The (001) surface of RuGeSi in P4/nmm (16.1 Å film) was studied in mBEEF (remark: doubtful: it includes the strain energy of another functional's geometry), where its surface formation energy equals 1.20 J m⁻².
Within r2SCAN, a neutral vacancy on the Sr sublattice in cubic strontium titanium tantalum oxide Sr<sub>2</sub>TiTaO<sub>6</sub> in Fm-3m (30-atom cell) is found to have a mean radial shift ⟨Δr⟩ of the defect's first neighbours (negative if inward) of 0.056 angstrom and a maximum atomic displacement in the host lattice of 0.114 angstrom.
A (1 1 0) slab of cubic MgHfCuZn intermetallic in F-43m (4.5 Å film) was studied in HSE06, where its near-Fermi-level density of states (DOS, window half-width ≈ 0.2 eV) equals 0.436 states/eV per atom.
A neutral S-on-Mo antisite (next to 3 S and 3 Se) in WMo2S3Se3 in P3m1 (36-atom cell, from the pure elements) was studied in r2SCAN+D3(BJ)-ATM, where its defect formation enthalpy ΔH<sub>f</sub> equals 6.15 eV.
A nanosheet of trigonal AlPSiS in P3m1 (2 layers) was studied in HLE16 (remark: doubtful), where its ionisation energy equals 7.59 eV.
A (1 0 0) slab of tetragonal silver indium gallium telluride Ag<sub>2</sub>InGaTe<sub>4</sub> in I-42m (15.7 Å film) was studied in r2SCAN, where its ionisation energy equals 4.74 eV.
A (0 1 0) slab of monoclinic scandium bismuth selenide ScBi<sub>3</sub>Se<sub>6</sub> in P2<sub>1</sub>/m (8.0 Å film) was studied in HSE06, where its E<sub>vac</sub> − E<sub>CBM</sub> equals 4.19 eV.
Within optB88-vdW, A15 SnTa<sub>3</sub> is found to have an average volume per atom of 18.8 A^3/atom. In experiments on it, the volume is 18.36 Å³/atom (diffraction).
A (1 0 0) slab of orthorhombic CsPO<sub>2</sub>H<sub>2</sub> in Pnma (12.7 Å film) was studied in PBEsol, where its ionisation energy equals 5.63 eV.
Sn substituting for Nb in NbMoN in P3m1 (1 in 9) was studied in r2SCAN, where its unit cell dimension a equals 3.093 angstrom, its length of lattice vector c equals 4.751 angstrom, its ⟨d<sub>NN</sub>⟩ (dopant site, 3-fold coordination) equals 2.451 angstrom and its relative change in volume per atom equals 1.205 %.
vacancy-ordered double perovskite ZrRb<sub>2</sub>Cl<sub>6</sub> in Fm-3m was studied in SevenNet-l3i5+D3(BJ) (machine-learned potential), where its average volume per atom equals 29.2 A^3/atom. In the lab, it shows a volume of 29.29 Å³/atom (diffraction).
A (0 0 1) slab of scheelite-type TcCsO<sub>4</sub> (13.9 Å film) was studied in SevenNet-l3i5 (machine-learned potential), where its surface formation energy equals 0.11 J m⁻².
Within HSE06, tetragonal Pt<sub>9</sub>Pd<sub>2</sub>Au intermetallic in P4/mmm is found to have a near-Fermi-level density of states (DOS, window half-width ≈ 0.4 eV) of 1.059 states/eV per atom.
Within PBEsol, P substituting for S (site 3 of 3) in La3NiAlS7 in P63 (1 in 28) (remark: not the ground state) is found to have a total magnetic moment per cell of 7 μB and a largest atomic spin magnetic moment of 1.126 μB.
Within PBEsol, orthorhombic magnesium rhodium telluride Mg<sub>5</sub>Rh<sub>6</sub>Te in Cmmm is found to have a bulk elastic modulus of 140 GPa.
The (100) surface of TaNb2Mo3 in Pmma (9.1 Å film) was studied in r2SCAN (remark: doubtful), where its near-Fermi-level density of states (DOS, window half-width ≈ 0.2 eV) equals 0.846 states/eV per atom.
A (0 1 0) slab of orthorhombic CuPS in Pnma (3.5 Å film) was studied in LDA, where its ionisation energy equals 5.38 eV.
The (11-20) surface of IrCo3Ni2 in P3m1 (7.7 Å film) was studied in PBEsol, where its mean nearest-neighbour (NN) spacing equals 2.384 angstrom, its extent of the slab's atomic coordinates along the surface normal equals 6.567 angstrom and its min. internuclear distance equals 2.332 angstrom.
tetragonal Mg<sub>2</sub>Sc<sub>3</sub>Ag intermetallic in P4/mmm was studied in MACE-MPA-0 (machine-learned potential), where its bulk elastic modulus equals 55 GPa.
A (1 0 0) slab of tetragonal tantalum tungsten boride Ta<sub>2</sub>WB<sub>2</sub> in P4/mbm (9.1 Å film) was studied in AM05 (remark: doubtful: it includes the strain energy of another functional's geometry), where its surface formation energy equals 4.21 J m⁻².
Within HSE06, a (1 0 0) slab of tetragonal tantalum cobalt silicide Ta<sub>4</sub>CoSi in I422 (12.2 Å film) is found to have a work function of 3.43 eV.
A (1 1 0) slab of tetragonal Pt<sub>3</sub>AuZn<sub>2</sub> intermetallic in P4/mmm (10.1 Å film) was studied in r2SCAN+SOC, where its work function equals 5.01 eV.
Within HSE12s, Nb substituting for Zr in Zr6C2N in P-31m (1 in 18) (remark: doubtful: the cells may differ in a second way, such as a distortion that only some of them made, so their differences needn't come from the stated change) is found to have a near-Fermi-level density of states (DOS, window half-width ≈ 0.4 eV) of 0.592 states/eV per atom.
V3Ni in Pm-3n was studied in rev-vdW-DF2, where its near-Fermi-level density of states (DOS, window half-width ≈ 0.4 eV) equals 1.339 states/eV per atom.